First-principles data

According to r²SCAN+D4, AgNO₂ [Imm2, no. 44] (uniaxial strain ε = +2.4% along [100]) has a calculated band-gap energy of 1.4 eV. According to GW (G0W0 from PBE), A-type La₂O₃ (ε_biax = -0.8% in the (0001) plane) has a calculated band-gap energy of 5.7 eV. When unstrained La2O3 (P-3m1) is measured, the band gap is 6.0 eV. At the HSE06@PBE level, InAl5P6 [Cm] shows a calculated band-gap energy of 2.5 eV. At the GLLB-SC level, ScBN2 [Pna21] (at 5 GPa) shows a calculated band-gap energy of 3.6 eV. According to AM05, LaAlO₃ [P3m1, no. 156] has a calculated band-gap energy of 2.2 eV. Experimentally, LaAlO3 (perovskite) has a band gap of 5.6 eV (d-state bandgap). At the RPBE level, AsNbSe₄ [Cmmm, no. 65] (lattice fixed to that of SbNbSe₄) shows a calculated band-gap energy of 0.0 eV. According to DFT (PBE), In₂GaAlAs₄ [Pmm2, no. 25] (ε_biax = -0.8% in the (100) plane) has a calculated band-gap energy of 0.5 eV. At the HSE06@PBE level, MgZn₅O₆ [Cm, no. 8] (ε_biax = +1.6% in the (001) plane) shows a calculated band-gap energy of 2.7 eV. At the HSE06@PBE level, HfSiO₄ [F-43m, no. 216] shows a calculated band-gap energy of 6.4 eV. Experiment gives HfSiO4 (amorphous) a band gap of 6.0 eV. At the vdW-DF-cx level, CuBiSe₂ [Pmmn, no. 59] shows a calculated band-gap energy of 0.0 eV. According to DFT (PBEsol), FeCoPtNi [Pmm2, no. 25] (uniaxial strain ε = +1.6% along [010]) has a calculated band-gap energy of 0.0 eV. According to DFT (PBEsol), α-PbO2-type GeO₂ has a calculated band-gap energy of 1.9 eV. When GeO2 (rutile, P42/mnm) is measured, the band gap is 4.68 eV. At the DFT (PBEsol) level, Pb₂ZrTiO₆ [R3m, no. 160] (uniaxially strained by -3% along [0001], zero transverse strain) shows a calculated band-gap energy of 2.5 eV. At the HSE06@PBE level, alpha-CaF₂ shows a calculated band-gap energy of 9.8 eV. Measurements on it find an optical gap of 11.11 eV (single crystal, synchrotron normal-incidence reflectance). At the DFT (r2SCAN) level, Heusler Co₂MnSi [Fm-3m, no. 225] shows a calculated band-gap energy of 0.0 eV. In experiments on Co2MnSi (Fm-3m), the band gap is 0 eV (full-Heusler, metallic, no gap). According to GLLB-SC, SnPbO₃ [Amm2, no. 38] (ε_biax = -2.4% in the (001) plane) has a calculated band-gap energy of 3.4 eV. Experimentally, unstrained SnPbO3 (Fd-3m) has a band gap of 2.8 eV (powder, UV-vis diffuse reflectance). At the DFT (r2SCAN) level, Mo6GaAs [Pm-3] shows a calculated band-gap energy of 0.0 eV. At the hybrid DFT (HSE06) level, HgB2TiO6 [R-3] shows a calculated band-gap energy of 3.8 eV. According to hybrid DFT (HSE06), BAlPSb [P3m1] has a calculated band-gap energy of 0.0 eV. According to DFT (PBE), Mn₂SSe [P-6m2, no. 187] (uniaxially strained by +2% along [1-100], zero transverse strain) has a calculated band-gap energy of 0.0 eV. At the DFT (PBEsol) level, W₂MoO₉ [Cmmm, no. 65] (ε_biax = +1% in the (001) plane) shows a calculated band-gap energy of 0.2 eV. At the LAK level, ZrSi5C2Ge4 [Pm] shows a calculated band-gap energy of 0.0 eV. According to DFT (LDA), Co2PSb [P-6m2] has a calculated band-gap energy of 0.0 eV. According to DFT (PBE), Nb2CN [Imma] (+0.5% uniaxial strain along [100]) has a calculated band-gap energy of 0.0 eV.